Hf3As [C2/c], (110) surface | DFT-r2SCAN | surface energy 2.0 J m-2
hexagonal tantalum nitride Ta5N6 [P6_3/mcm, No. 193] | DFT-r2SCAN | ρ 13.53 g cm⁻³ | E_hull (compound itself excluded from the hull) 18 meV/atom | E_coh per atom 7.54 eV per atom | DOS at EF 0.35 per eV per atom
rhombohedral magnesium manganese telluride MgMnTe2 [R3m, No. 160] | r²SCAN+rVV10 | magnetic moment per atom 0.0 μ_B/atom
Ruddlesden-Popper Fe2Sr3O6, start: r²SCAN | G0W0@r²SCAN | r2SCAN+G0W0 band gap 2.71 eV | G0W0/r2SCAN lowest spin-allowed direct bandgap 2.85 eV | CBM spin splitting (G0W0, r²SCAN starting point) 0.00 eV | spin splitting ΔE_VBM (G₀W₀/r²SCAN) 0.00 eV
eta-Fe3Nb3N | r²SCAN+rVV10 | ρ 8.23 g cm⁻³ | E_hull (compound itself excluded from the hull) -16 meV/atom | E_coh per atom 6.20 eV per atom | DOS at EF 0.44 per eV per atom
monoclinic zinc beryllium telluride ZnBe2Te3 [Cc, No. 9] | r²SCAN+rVV10 | shear modulus μ 36 GPa | Young's modulus E 89 GPa
orthorhombic scandium cobalt silicide Sc3Co2Si3 [Cmcm, No. 63] | DFT-r2SCAN (remark: the magnetic order is undecided) | largest atomic magnetic moment 0.87 Bohr magnetons | net magnetization 0.00 T | modulus of the electron spin polarization P(EF) 0.00 % | energy gain of the FM state over the most stable alternative spin configuration -4 meV per magnetic atom
scheelite-type barium molybdate(VI) | DFT-r2SCAN | atomic volume 17 Å³ per atom; vs lab value: volume 16.67 Å³/atom (298 K, diffraction)
(11-20) trigonal cerium silver zinc arsenide CeAgZnAs2 surface [P3m1, No. 156] | r²SCAN+rVV10 | surface energy 0.9 J m-2
Na6TlI8 [Fm-3m] | r²SCAN+rVV10 | magnetic moment per atom 0.0 μ_B/atom
tetragonal zirconium iron silicide ZrFe2Si2 [I4/mmm, No. 139] | DFT-r2SCAN | largest atomic magnetic moment 2.56 Bohr magnetons | net magnetization 0.00 T | modulus of the electron spin polarization P(EF) 0.00 % | energy gain of the FM state over the most stable alternative spin configuration -14 meV per magnetic atom
Cu7Ge [P-6m2], (10-10) surface | RPBE | RPBE E_ads(O2, molecular) -0.45 eV